{"compound": "Al2 As5 B1 Ga2", "space_group": "No. 160", "system": "+0.5% (10-10) biaxial strain", "method": "r2SCAN meta-GGA", "volume [Å^3/atom]": 21.2}
{"compound": "Pd2 Ti1 Zn1", "space_group": "No. 139", "method": "optPBE-vdW", "volume [Å^3/atom]": 15.1}
{"compound": "HfTi2Ru3Al6", "space_group": "Imm2", "method": "DFT-LDA", "E_mix (ref. TiRuAl2 and HfRuAl2, both F-43m) [meV/atom]": 1.545}
{"compound": "Ca1 H1 Mg1 P1", "space_group": "No. 166", "system": "-1% (11-20) biaxial strain", "method": "MACE-MPA-0 (machine-learned potential)", "remark": "without LO-TO splitting", "highest phonon wavenumber at q = 0 (without LO–TO splitting) [cm^-1]": 1115}
{"compound": "Hf1 S2", "space_group": "No. 205", "method": "r2SCAN+D3(BJ)", "volume [Å^3/atom]": 20.4}
{"compound": "Ga1 Li1 Mg1 Zn2", "space_group": "No. 119", "method": "HISS", "lowest optical phonon frequency at Γ (imaginary shown as negative) [cm^-1]": 63.53}
{"compound": "Au1 P1 S2", "space_group": "No. 8", "system": "+1.6% [001] uniaxial strain", "method": "rVV10", "remark": "without LO-TO splitting", "highest phonon wavenumber at q = 0 (without LO–TO splitting) [cm^-1]": 623}
{"compound": "ordered AlP0.625Sb0.375", "space_group": "No. 6", "method": "DFT (PBEsol)", "conduction-band effective mass [m_0]": 0.30}
{"compound": "CaLaPdZn", "space_group": "Amm2", "method": "r2SCAN meta-GGA", "formation energy from the elements [eV/atom]": -0.55}
{"compound": "C3 Nb2 Ta1 W3", "space_group": "No. 156", "method": "WC", "remark": "doubtful: it includes the strain energy of another functional's geometry", "formation energy from the elements [eV/atom]": -0.35}
{"compound": "AgMg2GaSe4", "space_group": "I-42m", "method": "DFT (PBEsol)", "ε_s": 9.0}
{"compound": "CsKPdO2", "space_group": "C2/m", "method": "M08-HX", "theoretical lowest direct bandgap [eV]": 6.141}
{"compound": "Bi3 K1 Mg4", "space_group": "No. 166", "method": "r2SCAN+D3(BJ)", "conduction-band effective mass [m_0]": 0.08}
{"compound": "Ba1 Ni1 O4 Sr2", "space_group": "No. 15", "system": "at a pressure of 2.5 GPa", "method": "rigid-ion Morse (force field)", "remark": "without LO-TO splitting", "highest phonon wavenumber at q = 0 (without LO–TO splitting) [cm^-1]": 680}
{"compound": "Ca1 In1 La2 O1", "space_group": "No. 123", "method": "MACE-MPA-0 (machine-learned potential)", "volume [Å^3/atom]": 25.3}
{"compound": "Ir7 Rh1", "space_group": "No. 225", "method": "BEEF-vdW", "Poisson's ratio (Voigt–Reuss–Hill average)": 0.234, "isotropic aggregate V_P [km s⁻¹]": 5.351, "aggregate shear-wave velocity V_S [km s⁻¹]": 3.153, "θ_D from the mean sound velocity [K]": 425.7}
{"compound": "As4 Cd1 Ga2 Sn1", "space_group": "No. 121", "method": "HISS", "m_h* (harmonic average over directions) [m_0]": 0.126}
{"compound": "Li3Te", "space_group": "Pm-3m", "system": "on the lattice of Ag3Te", "method": "DFT (PBEsol)", "remark": "doubtful", "avg. Fermi velocity v_F [10⁵ m/s]": 7.296}
{"compound": "Hf3 S1 Te5", "space_group": "No. 156", "method": "rVV10", "lowest optical phonon frequency at Γ (imaginary shown as negative) [cm^-1]": 17.21}
{"compound": "Ag1 Ca1 Ga1 Y1", "space_group": "No. 216", "method": "OFR2", "formation energy from the elements [eV/atom]": -0.43}
{"compound": "antiperovskite Ca3SnO", "space_group": "Pm-3m", "system": "+2.25% biaxial strain in the (110) plane, other dimensions held", "method": "HSE06 hybrid DFT", "theoretical E_gap [eV]": 0.39}
{"compound": "Al2 As3 Ga4 P3", "space_group": "No. 115", "method": "rVV10", "remark": "doubtful: it includes the strain energy of another functional's geometry", "formation energy from the elements [eV/atom]": -0.41}
{"compound": "Cu1 Ru1 Sc1 Zr1", "space_group": "No. 99", "method": "rev-vdW-DF2", "electronic density of states near the Fermi level (within about 0.2 eV) [states/eV per atom]": 0.802}
{"compound": "sinoite (Si2N2O)", "system": "+1.12% [001]/[100] shear strain", "method": "DFT (PBEsol)", "ε_s": 6.3, "measured": "unstrained Si2N2O (Cmc21): static permittivity 6.17 (dielectric measurement at 1 MHz)"}
{"compound": "Br3 I1 In1 K1 Rb2", "space_group": "No. 6", "method": "HSE06 hybrid DFT", "maximum phonon frequency at Γ (simulation cell) [cm^-1]": 117.7, "E_mix (ref. Rb2KInBr4 and Rb2KInI4, both P2/m) [meV/atom]": 7.322}
{"compound": "Ca1 F6 K1 Sc1", "space_group": "No. 174", "method": "PET-MAD-S 1.6 (machine-learned potential)", "remark": "without LO-TO splitting", "highest phonon wavenumber at q = 0 (without LO–TO splitting) [cm^-1]": 444}
{"compound": "Hf1 N2 Zn1", "space_group": "No. 141", "method": "mBJ", "m_h* (harmonic average over directions) [m_0]": 0.643}
{"compound": "Hf2Nb2CN3", "space_group": "Cmmm", "method": "DFT (PBEsol)", "electronic density of states near the Fermi level (within about 0.2 eV) [states/eV per atom]": 0.344, "polycrystalline shear modulus in the Voigt-Reuss-Hill approximation [GPa]": 168.0, "Hill Young's modulus E_H [GPa]": 421.7, "Poisson's ratio (Voigt–Reuss–Hill average)": 0.255, "isotropic aggregate V_P [km s⁻¹]": 6.786, "aggregate shear-wave velocity V_S [km s⁻¹]": 3.890}
{"compound": "V2Al", "space_group": "I4/mmm", "method": "PET-OMAD-S (machine-learned potential)", "polycrystalline shear modulus in the Voigt-Reuss-Hill approximation [GPa]": 61.01, "Hill Young's modulus E_H [GPa]": 160.3, "C11 [GPa]": 194.5, "C12 [GPa]": 153.3, "C13 [GPa]": 95.87, "C33 [GPa]": 216.2}
{"compound": "K2 Li2 Sn1 Te4", "space_group": "No. 42", "system": "+1.2% (001) biaxial strain", "method": "r2SCAN+D3(BJ)-ATM", "theoretical E_gap [eV]": 1.39}
{"compound": "Au1 K1 S2", "space_group": "No. 127", "method": "optB88-vdW", "conduction-band effective mass [m_0]": 0.73}
{"compound": "PbCd2Se2S", "space_group": "Cm", "method": "r2SCAN meta-GGA", "maximum phonon frequency at Γ (simulation cell) [cm^-1]": 273.5}